## rhombohedral PbGeCSe [R3m], at a pressure of 2 GPa
PET-MAD-S 1.6 (machine-learned potential) results
V/N: 23.3 A^3/atom

## orthorhombic ordered Ge₀.₅Si₀.₅O₂ [Cmmm]
GGA-PBEsol results
softest optical mode frequency at q = 0 (negative if unstable): 181.3 1/cm

## orthorhombic ordered Sr₀.₅Ba₀.₅ZrO₃ [Amm2]
HSE results
calculated minimum direct energy gap: 5.106 eV

## monoclinic ScYB₂N₄ [Cm]
SevenNet-0 (machine-learned potential) results
V/N: 12.3 A^3/atom

## cubic CaB₆ [Pm3̄m], with the lattice vectors of LaB₆
r²SCAN results
remark: doubtful: differences from other cells or methods may come from unequal k-meshes, smearings or other settings; without LO-TO splitting
highest phonon wavenumber at q = 0 (without LO–TO splitting): 1253 1/cm
experimental value: unstrained CaB6 (Pm-3m): highest zone-centre phonon = 1291 cm⁻¹ (13 K, Raman scattering)

## wurtzite MgTe, at a pressure of 3 GPa
GGA-PBE results
lattice parameter a: 4.494 Å
lattice parameter c: 7.311 Å
density: 3.945 g/cm^3
mean NN distance: 2.747 Å
minimum first-shell distance around Te: 2.747 Å
first-shell Te bond distance (max.): 2.753 Å
experimental value: MgTe (P63mc) at ambient pressure: a = 4.54, c = 7.395 Å; MgTe (wurtzite, P63mc) at ambient pressure: density = 3.85 g/cm³

## α-quartz SiO2 [P3121]
r²SCAN results
electron band mass: 0.50 m₀
experimental value: SiO2 (amorphous): electron mass = 0.5 m_e (film, tunnelling effective mass, thermally grown thin oxide, Fowler-Nordheim tunnelling)

## trigonal MoTaN₂ [P3̄m1]
GGA-PBEsol results
lattice parameter a: 2.867 Å
lattice parameter c: 5.740 Å
density: 12.39 g/cm^3
mean NN distance: 2.186 Å